Simulation summary

DFT-PBE gives Tl2Te5 (I4/m) a lowest optical phonon at the zone centre (negative if imaginary) of 21.80 cm⁻¹.
DFT-PBE gives beta-tridymite silicon dioxide (P6₃/mmc, #194) (under biaxial strain of -3% in the (11-20) plane, other dimensions fixed) a mean electron effective mass of 0.61 m_e. In the lab, SiO2 (amorphous) shows an electron mass of 0.5 m_e (film, tunnelling effective mass, thermally grown thin oxide, Fowler-Nordheim tunnelling).
DFT (LDA) predicts that a two-dimensional crystal of HfSTe (remark: doubtful) has a density of states within about 0.2 eV of the Fermi level of 0.271 states/eV per atom.
PET-MAD-S 1.6 (machine-learned potential) predicts that lithium calcium silicate (I-42m, #121) has a volume of 10.2 Å³/atom. In experiments on it, the volume is 10.33 Å³/atom (diffraction).
DFT (LDA) gives KLiSe2 (P63/mmc) a mean electron effective mass of 0.47 m_e.
DFT-PBEsol predicts that BiScAl2O6 (I-42m) has a volume of 10.1 Å³/atom.
DFT-PBE predicts that BaRh2P2 (I4/mmm) has a lattice constant a of 3.962 Å, a lattice constant c of 12.74 Å, a density of 6.727 g/cm³ and a mean distance to the nearest neighbour of 2.566 Å. Measurements on BaRh2P2 (I4/mmm) find a = 3.939, c = 12.576 Å (ThCr2Si2-type tetragonal, ceramic, 300 K, powder XRD).
DFT-PBEsol gives SrAl₂PbO₆ (R32, #155) (at p = 12 GPa) a volume of 10.0 Å³/atom.